Simulation summary

When MnScCsI6 [P312, No. 149] (+3% equibiaxial strain in (0001)) is calculated with CHGNet 0.3.0 (machine-learned potential), the volume per atom is 49.0 Å³/atom.
We ran OFR2 on CdCu7 [Fm-3m, No. 225] (pressure: 10 GPa) and found that its volume per atom is 11.7 Å³/atom.
When Zn3Mg3S4Se2 [P3m1, No. 156] (uniaxial [1-100] strain of -2%) is calculated with DFT-PBEsol, the volume per atom is 21.8 Å³/atom.
We ran DFT (r2SCAN) on CoCr8 [I4/mmm, No. 139] and found that its volume per atom is 11.3 Å³/atom.
As measured, C14H26NiO6 (P-1) has a volume of 8.66 Å³/atom (293 K, diffraction). We ran r2SCAN+rVV10 on C14H26NiO6 [P-1, No. 2] and found that its volume per atom is 8.1 Å³/atom.
Experiment gives unstrained CrB2 (P6/mmm) a volume of 7.82 Å³/atom (diffraction). When AlB2-type CrB2 [P6/mmm] (-1.5% biaxial strain in the (0001) plane) is calculated with PET-OMat-S (machine-learned potential), the volume per atom is 7.5 Å³/atom.
We ran PET-MAD-S 1.6 (machine-learned potential) on Mn4WNb [P-3m1, No. 164] and found that its volume per atom is 12.5 Å³/atom.
We ran DFT (r2SCAN) on CoNiAl [P3m1] (remark: doubtful) and found that its volume per atom is 12.0 Å³/atom.
We ran DFT-PBEsol on Ca4Sb2S [I-42d, No. 122] (+0.5% equibiaxial strain in (001)) and found that its volume per atom is 27.6 Å³/atom.
When Ca6W2N6O [R-3] (at 9 GPa) is calculated with PET-OMat-S (machine-learned potential), the volume per atom is 15.2 Å³/atom.
We ran PET-OMat-S (machine-learned potential) on InLa6Ge2 [P-62m, No. 189] and found that its volume per atom is 30.9 Å³/atom.
We ran SevenNet-0 (machine-learned potential) on TaSi3C4 [Amm2] (at 12 GPa) and found that its volume per atom is 10.7 Å³/atom.
When YMg2PO6 [R3, No. 146] is calculated with DFT-PBEsol, the volume per atom is 10.3 Å³/atom.
We ran DFT-PBEsol on CaTiP2O8 [C2/m] (+3.6% biaxial strain in the (100) plane) and found that its volume per atom is 12.8 Å³/atom.
When PSnF7 [P-1] is calculated with rVV10, the volume per atom is 12.6 Å³/atom.
When TaPb2ScO6 [I4/m, No. 87] (pressure: 6 GPa) is calculated with DFT-PBEsol, the volume per atom is 12.8 Å³/atom.
We ran vdW-DF2 on HgPbSeTe [P2/m, No. 10] and found that its volume per atom is 33.6 Å³/atom.
We ran DFT-PBEsol on CdPb5Se3Te3 [P3m1, No. 156] (-3% equibiaxial strain in (11-20)) and found that its volume per atom is 28.7 Å³/atom.
When V2Zn3O8 [R-3m, No. 166] (-2% equibiaxial strain in (0001)) is calculated with hybrid DFT (HSE06), the volume per atom is 10.9 Å³/atom.
When CdHgSeTe [P-4m2, No. 115] is calculated with DFT (r2SCAN), the volume per atom is 32.3 Å³/atom.
When Ni4CoY2Si3 [P-4m2, No. 115] (uniaxial [100] strain of -2%) is calculated with PET-OMat-S (machine-learned potential), the volume per atom is 14.7 Å³/atom.
When AlGa2N3 [C2221, No. 20] is calculated with DFT-PBEsol, the volume per atom is 11.1 Å³/atom.
We ran hybrid DFT (HSE06) on NiCo2Mo3Si3 [P3m1, No. 156] (uniaxial [1-100] strain of -1%) and found that its volume per atom is 13.9 Å³/atom.
We ran optB88-vdW on Ti2NbN3 [Immm] (-3% biaxial strain in the (010) plane) and found that its volume per atom is 9.6 Å³/atom.